Ta₃Nb₄B₂C₆ [#187]
functional: r2SCAN
density: 10.37 g/cm³
energy above competing phases: 62 meV/atom
cohesive energy: 7.82 eV/atom
states at Fermi level: 0.33 per eV per atom

CrVO4-type InPO₄ [#63]
functional: r²SCAN+rVV10
theoretical band gap: 3.34 eV
measured: band gap = 4.5 eV (orthorhombic)

Ba₂ZnP₂ [#72]
functional: HSE06
theoretical band gap: 1.26 eV

CeIr2AlSi [P4/nmm]
functional: PBE
theoretical band gap: 0.00 eV

CmH₂ [#225]
functional: r2SCAN
largest atomic moment: 6.39 μB
magnetisation: 0.00 T
size of the spin polarisation at Fermi level: 0.0 %
lead of parallel spins over the best other order: -31.5 meV per magnetic atom

TiWC₂ [#166]
functional: r²SCAN+rVV10
density: 10.47 g/cm³
energy above competing phases: 93 meV/atom
cohesive energy: 7.71 eV/atom
states at Fermi level: 0.28 per eV per atom

ThCu₂P₂ [#62]
functional: r2SCAN
density: 8.18 g/cm³
cohesive energy: 5.00 eV/atom
states at Fermi level: 0.092 per eV per atom

α-UOF₄
functional: r2SCAN
volume: 16.2 Å³/atom
measured: volume = 15.56 Å³/atom (diffraction)

Cr₃SeI₇ [#156]
functional: r²SCAN+rVV10
largest atomic moment: 2.99 μB
magnetisation: 0.30 T
lead of parallel spins over the best other order: 2 meV per magnetic atom

AgP₄Br [#4]
functional: HSE06
theoretical least direct gap: 1.29 eV

PrRuSi₂ [#11]
functional: PBE
energy of formation: -0.81 eV/atom

CaCo₅Ga₆ [#191]
functional: a learned potential, which relaxed it where DFT didn't
volume, as a learned potential alone relaxes it: 14.33 Å³ per atom
formation energy, as a learned potential alone relaxes it: -0.145 eV per atom
energy above rivals, as a learned potential alone relaxes it: 215 meV per atom

NiMnV₂O₆ [#1]
functional: r²SCAN+U
theoretical band gap: 1.28 eV

Cu3TaSeS3 [R3m]
functional: HSE06
theoretical least direct gap: 2.34 eV
density: 5.46 g/cm³
energy above competing phases: 411 meV/atom

Cu2CdHfTe4 [P-42m]
functional: DD-r²SCANH with spin-orbit coupling
theoretical band gap: 2.46 eV

ScAg3 [Pm-3m]
functional: r2SCAN
volume: 18.6 Å³/atom

NaLaTa₂O₇ [#119]
functional: r2SCAN
theoretical band gap: 2.83 eV

SeO₂Cl₂ [#14]
functional: r²SCAN+D4
net moment: 0.00 μB/atom

Na₃CoF₆ [#14]
functional: HSE06
band gap by HSE06: 4.15 eV

Pt₆S₅Br₂ [#119]
functional: HSE06+D3
theoretical band gap: 1.81 eV

LiOH·4H₂O [#1]
functional: r²SCAN+D4
energy of formation: -1.16 eV/atom

Na₂CoO₃ [#36]
functional: r²SCAN+U
theoretical least direct gap: 1.68 eV

Rb₂CuF₆ [#139]
functional: r2SCAN
theoretical least direct gap: 0.37 eV

MoFe3 [P63/mmc]
functional: PBEsol
energy of formation: 0.02 eV/atom